Calculated properties

formula	symmetry	case	functional	remark	ΔEf [eV atom⁻¹]	expt.
Fe₂SSe	P2₁/m	isolated sheet, 1 ML	DFT-LDA	doubtful: it includes the strain energy of another functional's geometry	-0.5	-
MnS₂	P1̄	-	PBE+D3(BJ)	-	-0.7	MnS2 (Pa-3): formation enthalpy = -53.5 kcal/mol (298 K)
SrCa3O4	C2/m	-	MACE-MPA-0+D3(BJ) (machine-learned potential)	-	-3.2	-
GeSiO4	I41md	-	DFT-LDA	doubtful: it includes the strain energy of another functional's geometry	-2.6	-
W₃MoSTe₇	Pm	isolated sheet, 1 ML	PBE+D3(BJ)	-	-0.1	-
defect chalcopyrite CdAl2Te4	I-4	-	PET-OMAD-S (machine-learned potential)	-	-0.4	-
PtIr₃Ge₂Si₂	Pm	-	MACE-MPA-0 (machine-learned potential)	-	-0.5	-
Ga₃Al₂PSb₄	Cm	-	PET-OMat-S (machine-learned potential)	-	-0.2	-
Hf₂Se₃S	-	isolated sheet	optB88-vdW	doubtful: it includes the strain energy of another functional's geometry	-1.4	-
K6NbSbSe8	R3	-	r2SCAN meta-GGA	-	-1.2	-
VPBr	P6₃mc	isolated sheet, 1 ML	DFT-LDA	doubtful: it includes the strain energy of another functional's geometry	-0.5	-
Pt₂GeSi	Pmc2₁	-	DFT (PBEsol)	doubtful: it includes the strain energy of another functional's geometry	-0.5	-
NaSc₃HgSb₃As	R3m	-	PET-OMat-S (machine-learned potential)	-	-0.4	-
Y₃SeS₂	Immm	-	DFT (PBEsol)	-	-2.0	-
Ti2InN3	P-3m1	-	DFT (PBEsol)	-	-1.1	-
TiSiO₄	Pmn2₁	-	MACE-MPA-0 (machine-learned potential)	-	-2.9	-
Ge₅Si	P3m1	-	PET-OMat-S (machine-learned potential)	-	0.0	-
LaYO₃	C2/m	-	DFT (PBEsol)	doubtful: it includes the strain energy of another functional's geometry	-3.5	-
Gd2O2Se	I4/mmm	-	MACE-MPA-0 (machine-learned potential)	-	-3.1	-
BiSbSe3	R3m	sheet, 1 layer	DFT-LDA	doubtful: it includes the strain energy of another functional's geometry	-0.2	-
Al₂Ga₄Se₃S₃	Cm	-	r²SCAN+rVV10	doubtful: it includes the strain energy of another functional's geometry	-0.8	-
C54 TiGe₂	-	-	DFT (PBEsol)	-	-0.5	-
CsCdBr3	P63/mmc	-	DFT (PBE)	-	-1.4	formation enthalpy = -743 kJ/mol (powder, 298.1 K, solution calorimetry)
Si2CO2	I-4m2	-	revPBE+D3(BJ)	-	-1.6	-
AgTcO₄	I4₁/a	-	r2SCAN meta-GGA	doubtful: it includes the strain energy of another functional's geometry	-1.2	-
HfSnS4	C2/m	sheet, 1 layer	PBE+D3(BJ)	-	-1.0	-
Ta3Nb3AsP5	Cm	-	MACE-MPA-0 (machine-learned potential)	-	-0.9	-
H₄CdZnO₄	P2/m	isolated sheet, 1 ML	rev-vdW-DF2	-	-1.1	-
R-Nb₂O₅	-	-	revPBE	-	-2.6	Nb2O5 (phase not stated): formation enthalpy = -462.96 kcal/mol (298 K)
Cs₄AgAu₃O₄	Fmm2	-	PBE+D3(BJ)	-	-0.9	-
Bi2Sb2Se3Te2S	Cm	-	PBE+D3(BJ)	-	-0.3	-
TiTaSiGe	Pmm2	-	PET-OMAD-S (machine-learned potential)	-	-0.4	-